[DFT-r2SCAN] Au3TaSe4 (No. 215), Mg atom occupying an Au lattice site (Mg_Au), 1 in 12: computed largest Eg near the Fermi energy = 0.520 eV, computed energy separation between the highest filled and lowest empty states = 0.000 eV
[optB86b-vdW] β-silver gallate: computed largest Eg near the Fermi energy = 0.319 eV, computed energy separation between the highest filled and lowest empty states = 0.319 eV; vs measured: band gap = 2.1 eV (β)
[DFT (LDA)] magnesium metasilicate (No. 44): computed largest Eg near the Fermi energy = 4.618 eV, computed energy separation between the highest filled and lowest empty states = 4.618 eV; vs measured: MgSiO3 (enstatite, Pbca): band gap = 8.8 eV (300 K, normal-incidence specular reflectance)
[DFT-HSE06] CaPbTi2O6 (No. 38), neutral O vacancy defect (Vac_O) (site 3 of 4), 30-atom cell: computed largest Eg near the Fermi energy = 2.024 eV, computed energy separation between the highest filled and lowest empty states = 1.641 eV
[DFT-HSE06] In5Ga2P4As3 (No. 8), neutral As vacancy defect (Vac_As) (next to 1 Ga and 3 In), 42-atom cell: computed largest Eg near the Fermi energy = 1.060 eV, computed energy separation between the highest filled and lowest empty states = 0.000 eV
[HISS] grossite (monocalcium dialuminate): computed largest Eg near the Fermi energy = 6.814 eV, computed energy separation between the highest filled and lowest empty states = 6.814 eV
[HSE06+D3(BJ)] niobium trisulphide-I (No. 2): computed largest Eg near the Fermi energy = 1.085 eV, computed energy separation between the highest filled and lowest empty states = 1.085 eV; vs measured: band gap = 1.0 eV (photoconduction edge)
[PBE0] SrGeP2 (No. 122): computed largest Eg near the Fermi energy = 2.018 eV, computed energy separation between the highest filled and lowest empty states = 2.018 eV
[DFT-HSE06] CsNbP2O8 (No. 12), neutral H interstitial defect (H_i), 36-atom cell: computed largest Eg near the Fermi energy = 3.768 eV, computed energy separation between the highest filled and lowest empty states = 0.173 eV, M_tot per cell = 1 μ_B, largest local magnetic moment (spin contribution) = 0.262 μ_B
[DFT-HSE06] LuCuO2 (No. 166), Zr atom occupying a Lu lattice site (Zr_Lu), 1 in 7: computed largest Eg near the Fermi energy = 2.845 eV, computed energy separation between the highest filled and lowest empty states = 0.687 eV, M_tot per cell = 1 μ_B, largest local magnetic moment (spin contribution) = 0.363 μ_B
[r2SCAN+rVV10] Ba4Nb2O9 (No. 176): computed largest Eg near the Fermi energy = 4.099 eV, computed energy separation between the highest filled and lowest empty states = 4.099 eV
[RS-DDH] KTlSe2 (I4/mcm), neutral Ne interstitial, 32-atom cell: computed largest Eg near the Fermi energy = 1.967 eV, computed energy separation between the highest filled and lowest empty states = 1.967 eV